DFT results

Ga3Al2P4Sb(010) surface (Imm2, #44), film thickness 7.9 Å
functional: BLYP
IP: 4.38 eV

BaScAuS3(010) surface (P21/m, #11), film thickness 3.9 Å
functional: r2SCAN meta-GGA
surface energy per unit area: 0.38 J/m²

Hf3Zr2C2N3 (Cm), neutral N-on-C antisite (next to 6 Hf), 30-atom cell, from the pure elements
functional: PET-OMAD-S (machine-learned potential)
defect formation enthalpy ΔHf: -1.72 eV

La2Pt4SnSi3 (C222), Ge substituting for Si (5-fold site), 1 in 9
functional: MS-PBEl
DOS within ~0.4 eV of EF: 0.484 states/eV per atom

FrK2As(110) surface (Fm-3m, #225), film thickness 5.9 Å
functional: r²SCAN+D4
E_vac − E_CBM: 1.68 eV

Ti6SnPb (F4132, #210)
functional: DFT-LDA
calculated electronic band gap: 0.00 eV

Ca4Cd3AuZn8 (Cm)
functional: MACE-MPA-0 (machine-learned potential)
ΔEf: -0.31 eV atom⁻¹

SrCaCu2P2 (P-3m1, #164)
functional: DFT (PBEsol)
DOS within ~0.2 eV of EF: 0.147 states/eV per atom
shear modulus (VRH average): 52.66 GPa
VRH-averaged elastic modulus E: 128.9 GPa
elastic stiffness c11: 182.3 GPa
elastic stiffness c12: 42.83 GPa
elastic stiffness c13: 43.85 GPa

MgZn2S3 (I-4m2, #119), arsenic incorporated on the sulfur sublattice (As_S) (next to 4 Zn), 6.67% As substitution
functional: revPBE0
calculated largest energy gap near the Fermi level: 2.060 eV
calculated highest occupied to lowest unoccupied eigenvalue gap: 1.562 eV
cell spin magnetic moment: 1 Bohr magnetons
largest local magnetic moment (spin contribution): 0.311 Bohr magnetons

Li2NbO3(010) surface (C2/m, #12), film thickness 13.2 Å
functional: DFT (PBEsol)
E_vac − E_CBM: 3.26 eV

H4Al2Si2O9 (P1, #1)
functional: HSE06+D3
V/N: 9.6 Å³/atom
measured: volume 9.67 Å³/atom (2 K, diffraction)

MgCu2SnTe4 (P-42m, #111), neutral tin vacancy defect (Vac_Sn), 32-atom cell, μi = μi(pure element)
functional: HSE06 hybrid DFT
remark: doubtful: it includes the strain energy of another functional's geometry
defect formation enthalpy ΔHf: 3.67 eV